First-principles data

Formula  Space group  System  observed  Functional  Remark  Result
In4S3Se3  P2/m  -3% biaxial strain in the (001) plane  -  SevenNet-0+D3(BJ) (machine-learned potential)  -  energy relative to the unstrained cell 14.47 meV/atom; mean in-plane stress, positive in tension -3.369 GPa
rhombohedral In$_{7}$GaAsSb$_{7}$  No. 160  under uniaxial strain of +2.4% in the [0001] direction  -  PBE  -  volume 35.4 Å³/atom
monoclinic SrC$_{2}$N$_{2}$S$_{2}$  No. 15  biaxially strained by -3% in the (001) plane  -  GLLB-SC  -  hole mass (harmonic mean over directions) 1.990 m_e
Cd2SSe  P3m1  -  -  PBE  -  lattice constant a 4.291 Å; lattice constant c 7.007 Å; density 4.992 g/cm³; mean distance to the nearest neighbour 2.600 Å; shortest distance from Se to its first shell of neighbours 2.658 Å; longest distance from Se to its first shell of neighbours 2.689 Å
trigonal W$_{2}$Re$_{2}$S$_{3}$Se$_{5}$  No. 156  -  -  PBE+D3(BJ)  -  energy of formation -0.45 eV/atom
trigonal CdZn$_{3}$S$_{4}$  No. 156  biaxially strained by +1.5% in the (10-10) plane, cell otherwise fixed  Cd0.25Zn0.75S (alloy, P63mc): band gap = 3.2 eV (film, optical absorption)  HSE06@PBE  -  calculated band gap 2.36 eV
Ca6TbFe4Sb13  P4/m  -  -  PBE  4f levels left out  calculated gap between filled and empty bands at the mesh's k-points, which can be wider than the band gap (0 if under 0.1 eV) 0.00 eV
tetragonal MoW$_{2}$N$_{3}$  No. 139  -  -  r2SCAN+SOC  -  energy of formation -0.11 eV/atom
In5P3As2  I-4m2  -  -  GFN1-xTB (tight binding)  -  shear modulus (Hill average) 19.58 GPa; Young's modulus (Hill average) 53.11 GPa; elastic constant C11 93.18 GPa; elastic constant C12 39.47 GPa; elastic constant C13 52.24 GPa; elastic constant C33 79.98 GPa
cubic In$_{4}$SbAs$_{3}$  No. 215  -  -  PBEsol  -  volume 29.8 Å³/atom
orthorhombic Zr$_{4}$HfO$_{10}$  No. 71  pressurized to 3 GPa  -  HSE06  -  calculated smallest direct gap 5.174 eV
trigonal TiSiC$_{2}$  No. 156  -  -  r2SCAN  -  mean electron mass 0.74 m_e